With DFT-r2SCAN, we obtain for La6C2NS3 [C2/m] an atomic volume of 23.0 A^3/atom.
With r²SCAN+rVV10, we obtain for Rb2LiYBr6 elpasolite [Fm-3m] an atomic volume of 32.0 A^3/atom.
With DFT-r2SCAN, we obtain for Y2CoAl3 [P63/mmc] an atomic volume of 18.9 A^3/atom.
With r²SCAN+rVV10, we obtain for Cs2YbCuCl6 [Fm-3m] an atomic volume of 27.0 A^3/atom.
Calculations on CaScIrO6 [P-31c] with DFT-r2SCAN yield an atomic volume of 13.0 A^3/atom.
Calculations on CuHPO4 (cupric hydrogen phosphate) [R-3] with r²SCAN+U yield an atomic volume of 11.8 A^3/atom. In experiments on it, the volume is 11.81 Å³/atom (183 K, diffraction).
With DFT-r2SCAN, we obtain for TaNb2Ir [P42/mmc] an atomic volume of 17.0 A^3/atom.
With DFT-r2SCAN, we obtain for body-centered cubic vanadium metal an atomic volume of 13.3 A^3/atom. In the lab, it shows a volume of 13.83 Å³/atom (298 K, diffraction).